Calculated properties

LDA predicts that SrGe2I6 (space group C2/m) has an electron effective mass of 0.47 mₑ.
r2SCAN+D3(BJ)-ATM predicts that phosphorus substituting for tellurium (next to 2 V and 1 Zr) in a sheet of ZrV₂Te₆ (1 in every 18 substituted) has a DOS within ~0.4 eV of EF of 0.479 states/eV per atom and a largest on-site spin moment of 1.725 μB.
PET-OMat-S (machine-learned potential) gives Ta₃Mo₂Fe (space group #123) (remark: without LO-TO splitting) a maximum zone-center phonon frequency (no LO-TO splitting) of 238 cm-1.
r²SCAN gives Mg₃WO₆ (space group #148) a ΔHf of -2.75 eV atom⁻¹.
HSE06 predicts that the MgCd₂ZnS₄ (112̄0) surface (space group #160) (4.0-Å-thick slab) has a CBM depth below vacuum of 3.42 eV.
PBEsol+DMFT predicts that Zn₁₃Fe₂S₆Se₉ (space group #1) (closely spaced impurity pair) has a long-time d-shell moment in the paramagnet (maximum over sites) of 3.836 μB and a maximum equal-time d-shell moment of 3.862 μB.
HSE06 predicts that Ca₃Mg₂Ga (space group #65) (remark: doubtful: it includes the strain energy of another functional's geometry) has a ΔHf of -0.19 eV atom⁻¹.
r²SCAN predicts that IrFe₄Ru₄ (space group #139) (remark: doubtful) has an energy of mixing ΔE_mix (reference states: IrRu₈ and IrFe₈, both in space group I4/mmm) of 73.31 meV atom⁻¹.
HISS predicts that palladium substituting for lead (6-fold site) in red lead (Pb₃O₄) (1 in every 12 substituted) has a calculated width of the largest electronic gap close to EF of 2.672 eV and a calculated highest occupied to lowest unoccupied eigenvalue gap of 2.672 eV. Experimentally, undoped Pb3O4 (P42/mbc) has a band gap of 2.1 eV (diffuse reflectance spectroscopy).
HSE12s gives the (11-20) surface of ThCu2P2 (space group P-3m1) (5.9 Å film) a CBM depth below vacuum of 3.58 eV.
r²SCAN gives phosphorus substituting for oxygen (site 4 of 4) in KSO₄ (space group #2) (1 in every 16 substituted) a total spin moment ms of the cell of 1 μB and a largest on-site spin moment of 0.204 μB.
GGA-PBEsol predicts that a (101̄1)-cut slab of Ir₃Sn₄ (ca. 7 Å thick, outermost tin exchanged for germanium) has a work function Φ of 4.77 eV.
GGA-PBEsol predicts that VWGeSi₃ (space group #99) has a ΔHf of -0.39 eV atom⁻¹.
HSE06 predicts that CaRhP (space group #198) (remark: doubtful: it includes the strain energy of another functional's geometry) has a ΔHf of -1.18 eV atom⁻¹.
GAM gives SrCoAsO₆ (space group #149) a largest on-site spin moment of 1.302 μB.
rVV10 gives a 2D sheet of TaMoS₃Te (space group #10) (3-layer) a DOS within ~0.2 eV of EF of 0.558 states/eV per atom.
r²SCAN predicts that a neutral Cr vacancy in V4Cr (space group R-3m) (35-atom cell) has a mean outward relaxation of the nearest neighbours around the defect of -0.097 Å and a largest displacement magnitude among host-lattice atoms of 0.118 Å.
vdW-DF-cx gives Mn substituting for Ir (10-fold site) in ZrIrSn (space group P-62c) (1 in 12) (remark: doubtful: it includes the strain energy of another functional's geometry) a ΔE_sub of 1.83 eV.
r2SCAN-L gives ScMoO₂ (space group #166) a calculated energy band gap of 0.00 eV.
HISS gives LaPd₅Ag₂ (space group #12) a DOS within ~0.4 eV of EF of 0.167 states/eV per atom.
GW (G0W0 from r2SCAN) predicts that tellurium substituting for calcium in rock-salt calcium oxide (1 in every 16 substituted) (remark: doubtful: the run may have ended in a false, metastable or unconverged electronic or spin state) has a calculated width of the largest electronic gap close to EF of 2.088 eV and a calculated highest occupied to lowest unoccupied eigenvalue gap of 2.088 eV. As measured, undoped CaO (NaCl type, Fm-3m) has a band gap of 7.0 eV (approximate value).
r²SCAN gives the La₃CoBi (100) surface (space group #140) (3.7-Å-thick slab) a work function Φ of 2.11 eV.
r²SCAN gives In2MnMoO6 (space group R3) a ΔHf of -1.87 eV atom⁻¹.
r2SCAN+rVV10 gives the CdHg₂Zn₂Se₅ (100) surface (space group #44) (8.3-Å-thick slab) a CBM depth below vacuum of 4.41 eV.
PET-OMat-S+D3(BJ) (machine-learned potential) gives a neutral Se interstitial in In4Ga4SSe7 (space group P1) (32-atom cell, from the pure elements) a formation energy of 0.52 eV.
HLE16 gives orthorhombic magnesium silicon nitride (space group #33) a calculated width of the largest electronic gap close to EF of 4.989 eV and a calculated highest occupied to lowest unoccupied eigenvalue gap of 4.989 eV. Experimentally, it has a band gap of 5.6 eV (wurtzite-type superstructure, orthorhombic, powder, X-ray absorption and emission spectroscopy).
r2SCAN+rVV10 gives NbVMo₃ (space group #63) a ΔHf of -0.11 eV atom⁻¹.
r²SCAN gives Sn substituting for Bi in KLi6BiO6 (space group R-3m) (1 in 4) an a of 8.375 Å, a lattice constant c of 7.267 Å, an average distance from the dopant site to its 6 nearest neighbors of 2.101 Å and a volume change per atom of -0.705 %.
r²SCAN gives the NbGa (001) surface (space group #141) (14.8-Å-thick slab) a surface energy per unit area of 2.31 J/m^2.
HISS predicts that sulfur substituting for oxygen (site 4 of 4) in Sr₄Cr₃O₁₀ (space group #139) (10% S doping) (remark: not the ground state) has a total spin moment ms of the cell of 6 μB and a largest on-site spin moment of 1.815 μB.
vdW-DF-cx gives Ta₃Pd (space group #223) a ΔHf of -0.15 eV atom⁻¹.
HSE06 predicts that molybdenum substituting for scandium in ScZrN₂ (space group #123) (1 in every 8 substituted) has a ΔE_sub of 3.71 eV.